Calculated properties

Task: estimate the DFT (r2SCAN) result for Ti2Co3CuIn2 (Pn-3m).
Answer: B0 142 GPa

Q: What does DFT (r2SCAN) give for Zr2Mn3Bi (P6_3/mmc, no. 194)?
A: The B0 is 88 GPa.

Q: What does DFT (r2SCAN) give for Be23Si5N22 (Pm, no. 6)?
A: The B0 is 227 GPa.

As measured, CdTe (F-43m) has a bulk modulus of 43.7 GPa.
Q: What does r2SCAN+rVV10 give for cubic CdTe?
A: The B0 is 42 GPa.

Task: estimate the r2SCAN+rVV10 result for TiSe2 (R3m).
Answer: B0 38 GPa

Q: What does DFT (r2SCAN) give for MnAlO3 (Pnma, no. 62)?
A: The B0 is 214 GPa.

Q: What does DFT (r2SCAN) give for HfTi3Fe2Pd3Sn4 (P42mc)?
A: The B0 is 126 GPa.

Task: estimate the r2SCAN+U result for Fe2TiO5 (Pm, no. 6).
Answer: B0 83 GPa

Task: estimate the DFT (r2SCAN) result for Ti8Ta6N11 (R-3m, no. 166).
Answer: B0 294 GPa

Q: What does DFT (r2SCAN) give for MnIrAl (I4/mmm, no. 139)?
A: The B0 is 160 GPa.

Q: What does DFT (LDA) give for MnTi2Ta17Nb4S16 (Pm)?
A: The B0 is 140 GPa.

Q: What does r2SCAN+U give for BaFe4O7 (Pmmn, no. 59)?
A: The B0 is 106 GPa.

Task: estimate the DFT (r2SCAN) result for MgWN2 (P63/mmc).
Answer: B0 279 GPa

Q: What does DFT (r2SCAN) give for Rb7Mg3Os2Ta2O12F9 (P4/nmm)?
A: The B0 is 124 GPa.

Task: estimate the DFT (r2SCAN) result for Li5CoO4 (P2/c).
Answer: B0 113 GPa

Task: estimate the r2SCAN+rVV10 result for La2LuB3N6 (P-1, no. 2).
Answer: B0 132 GPa

Task: estimate the DFT (r2SCAN) result for LaTaTcO6 (C2/m, no. 12).
Answer: B0 178 GPa

Q: What does r2SCAN+U give for AcTiO3 (Pnma)?
A: The B0 is 162 GPa.

Task: estimate the r2SCAN+U result for CdMnO3 (R-3c, no. 167).
Answer: B0 205 GPa

Q: What does r2SCAN+rVV10 give for Ba2SiAs4 (I-42d)?
A: The B0 is 48 GPa.

Q: What does DFT (r2SCAN) give for Ti4Mn4H (I4/mmm, no. 139)?
A: The B0 is 55 GPa.

In the lab, FeP (Pnma) shows a bulk modulus of 205 GPa (MnP-type orthorhombic, high-pressure diffraction).
Task: estimate the DFT (r2SCAN) result for MnP-type FeP (Pnma, no. 62).
Answer: B0 170 GPa

Q: What does DFT (r2SCAN) give for ZrTi3Mn6Co2 (P3m1, no. 156)?
A: The B0 is 107 GPa.

Task: estimate the r2SCAN+rVV10 result for PbSe2 (Pa-3, no. 205).
Answer: B0 43 GPa